Computed values

Q: What does HSE give for neutral v_F in Ca1 F4 H2 (Fddd, No. 70) (28-atom cell)?
A: The calculated largest eigenvalue gap in the neighborhood of the Fermi level is 4.618 eV, the calculated energy gap between occupied and unoccupied states is 4.618 eV and the total magnetic moment per cell is 1 μ_B.

In experiments on CeO2 (Fm-3m), the band gap is 3.2 eV (fluorite, single crystal, UV-visible absorption).
Task: estimate the HSE result for ceria (cerium(IV) oxide).
Answer: calculated largest eigenvalue gap in the neighborhood of the Fermi level 3.619 eV and calculated energy gap between occupied and unoccupied states 3.619 eV

Q: What does HSE give for Ca2 Fe1 La1 O6 (R-3, No. 148) (remark: not the ground state)?
A: The calculated largest eigenvalue gap in the neighborhood of the Fermi level is 2.351 eV, the calculated energy gap between occupied and unoccupied states is 2.351 eV and the maximum site-projected spin moment is 2.867 μ_B.

Task: estimate the HSEsol+SOC result for Pb_Si (site 3 of 4) in ordered Sn0.0625Si0.4375Ge0.5 (P-4m2, No. 115) (1 in 14).
Answer: calculated largest eigenvalue gap in the neighborhood of the Fermi level 0.470 eV and calculated energy gap between occupied and unoccupied states 0.470 eV

Task: estimate the HSE result for neutral v_Ba (12-fold site) in Ba2 Cu1 O6 Te1 (C2/m, No. 12) (40-atom cell) (remark: doubtful).
Answer: calculated largest eigenvalue gap in the neighborhood of the Fermi level 1.096 eV

Task: estimate the DFT-LDA result for a neutral Cd vacancy (site 1 of 8) in Cd4S3Se (R3m) (48-atom cell).
Answer: calculated largest eigenvalue gap in the neighborhood of the Fermi level 0.687 eV and calculated energy gap between occupied and unoccupied states 0.000 eV

Task: estimate the evGW@r2SCAN result for Cd_Si in thortveitite-type YDS (1 in 6) (remark: doubtful).
Answer: calculated largest eigenvalue gap in the neighborhood of the Fermi level 3.389 eV

Task: estimate the HSE result for a sheet of Se6 Sn2 Te1.
Answer: calculated largest eigenvalue gap in the neighborhood of the Fermi level 1.058 eV and calculated energy gap between occupied and unoccupied states 1.058 eV